Computed values

| Compound | Space group | System | Theory | Remark | Result | expt. |
|---|---|---|---|---|---|---|
| hexagonal WC | P-6m2 | +2.4% uniaxial strain along [0001] | PBEsol | - | DOS within ~0.2 eV of E<sub>F</sub> 0.135 states/eV per atom; strain-induced change in total energy 16.10 meV/atom; uniaxial stress (tension positive) 20.67 GPa | - |
| Y2MnRe3Al4C2 | Fmmm | - | MACE-MPA-0 (machine-learned potential) | - | formation energy from the elements -0.35 eV/atom | - |
| CuAl3P2S2 | P-4m2 | - | PET-OMat-S (machine-learned potential) | - | formation energy from the elements -0.71 eV/atom | - |
| argon | Pm-3n | - | HSE06+D3 | - | atomic volume 46.7 Å³ per atom | - |
| WMo<sub>2</sub>Cr | P4/mmm | - | r2SCAN | - | atomic volume 14.8 Å³ per atom | - |
| CaAl<sub>2</sub>La | Fm-3m | - | PBEsol | - | elastic constant C<sub>44</sub> 54.22 GPa; Drude plasma energy ħω_p averaged over directions 4.278 eV; ρ<sub>0λ</sub> averaged over transport directions 13.58 10⁻¹⁶ Ω m²; ν<sub>H</sub> 0.225; aggregate compressional wave velocity V<sub>P</sub> 4.888 km/s; v<sub>t</sub> (polycrystal) 2.913 km/s | - |
| ZrRu<sub>2</sub>TaN<sub>4</sub> | P2/m | - | r2SCAN | - | DOS within ~0.2 eV of E<sub>F</sub> 0.362 states/eV per atom | - |
| Hf<sub>4</sub>PtS<sub>6</sub>Se<sub>4</sub> | P3m1 | - | BEEF-vdW | - | atomic volume 25.0 Å³ per atom | - |
| BaSrCuZn | R3m | - | r2SCAN | - | 300 K lattice-scattering resistivity in the basal plane 35.35 uOhm cm; ρ<sub>c</sub> (phonon-limited, 300 K) 42.28 uOhm cm; EPC constant λ 0.399; electron mean free path λ (300 K) 5.667 nm | - |
| BaPtBiO6 | P312 | +1% uniaxial strain along [11-20], other dimensions held | PBEsol | - | minimum optical phonon frequency ω<sub>min</sub> at the Γ point (imaginary modes negative) 87.14 cm⁻¹ | - |
| Rb<sub>2</sub>CdO<sub>2</sub> | I4/mmm | - | PBEsol+D3 | - | calculated minimum direct energy gap 1.644 eV | - |
| Ta3W2Mo | P3m1 | - | MS0 | - | DOS within ~0.2 eV of E<sub>F</sub> 0.728 states/eV per atom | - |
| AgMnAlTe3 | P1 | - | PBEsol | - | electron effective mass m* 0.83 m_e | - |
| Na<sub>2</sub>AgNbO<sub>4</sub> | I-42m | - | GAM | - | elastic constant C<sub>13</sub> 38.55 GPa; elastic constant C<sub>33</sub> 58.32 GPa; elastic constant C<sub>44</sub> 23.88 GPa; ν<sub>H</sub> 0.332; aggregate compressional wave velocity V<sub>P</sub> 4.332 km/s; v<sub>t</sub> (polycrystal) 2.174 km/s | - |
| Al2LaCu | F-43m | - | MACE-MPA-0 (machine-learned potential) | - | formation energy from the elements -0.21 eV/atom | - |
| scandium digermanide | Cmcm | - | MS1 | - | calculated E<sub>g</sub> 0.00 eV | band gap = 0 eV (a metal, no gap) |
| Mg<sub>5</sub>ZnS<sub>2</sub>Te<sub>4</sub> | Cm | - | GW (G0W0@r²SCAN) | - | calculated E<sub>g</sub> 3.14 eV | - |
| Pb<sub>2</sub>Sn<sub>3</sub>HgTe<sub>6</sub> | Cm | - | PBEsol | - | Θ<sub>D</sub> (elastic) 166.4 K | - |
| LaGa<sub>2</sub>Al<sub>4</sub> | Cmmm | - | r2SCAN | - | atomic volume 19.2 Å³ per atom | - |
| Ti<sub>4</sub>WMo<sub>3</sub>C<sub>4</sub> | R3m | - | vdW-DF-cx | - | DOS within ~0.4 eV of E<sub>F</sub> 0.735 states/eV per atom | - |
| Sr4Sn2TeSe5 | C2/m | - | MACE-MPA-0 (machine-learned potential) | - | minimum optical phonon frequency ω<sub>min</sub> at the Γ point (imaginary modes negative) 27.05 cm⁻¹ | - |
| HgPbS<sub>2</sub> | Cm | - | BEEF-vdW | doubtful | electron effective mass m* 0.38 m_e | - |
| NbV3O10 | P1 | - | PBEsol | - | v<sub>t</sub> (polycrystal) 1.732 km/s; Θ<sub>D</sub> (elastic) 215.3 K | - |
| Lu<sub>2</sub>VAsO<sub>8</sub> | I-4m2 | - | PBEsol | - | bulk modulus B<sub>0</sub> 146 GPa | - |
| CrCo<sub>5</sub> | P4/mmm | - | MACE-MPA-0 (machine-learned potential) | - | minimum optical phonon frequency ω<sub>min</sub> at the Γ point (imaginary modes negative) 107.1 cm⁻¹ | - |
| CdHg<sub>4</sub>S<sub>2</sub>Se<sub>3</sub> | R3m | - | r2SCAN | without LO-TO splitting | highest Γ-point phonon frequency 256 cm⁻¹ | - |
| Ca2Mg3Pd2 | C2/m | +2% biaxial strain in the (001) plane | PBEsol | - | DOS within ~0.2 eV of E<sub>F</sub> 0.521 states/eV per atom; strain-induced change in total energy 4.037 meV/atom; average in-plane stress (σ<sub>xx</sub> + σ<sub>yy</sub>)/2 (tensile > 0) 1.360 GPa | - |
| calcium orthostannate | Pbam | under an applied pressure of 6 GPa | PBEsol | - | ε(0) 11.3 | - |
| Ca<sub>2</sub>MgGa<sub>3</sub> | R-3m | - | PBEsol | - | DOS within ~0.2 eV of E<sub>F</sub> 0.465 states/eV per atom; Drude plasma energy ħω_p averaged over directions 6.131 eV; ab-plane unscreened plasma frequency 6.748 eV; free-carrier plasma energy in the c direction 4.656 eV; ρ<sub>0λ</sub> averaged over transport directions 11.32 10⁻¹⁶ Ω m²; ρλ perpendicular to the c-axis 9.969 10⁻¹⁶ Ω m² | - |
| AgCu<sub>2</sub>PS<sub>4</sub> | Pmn2<sub>1</sub> | +0.8% axial strain in the [010] direction | r2SCAN | without LO-TO splitting | highest Γ-point phonon frequency 500 cm⁻¹ | - |
| HfOsCoGa | F-43m | on the lattice of HfFeCoGa | AM05 | - | total magnetic moment per atom 0.00 μB per atom | - |
| Nb<sub>2</sub>S<sub>3</sub>Se | Pm | - | PBEsol+DMFT | - | largest screened d-shell local moment in the paramagnetic phase 0.240 μ_B; maximum instantaneous local moment of a d shell 1.691 μ_B; quasiparticle mass enhancement 1/Z 1.165 | - |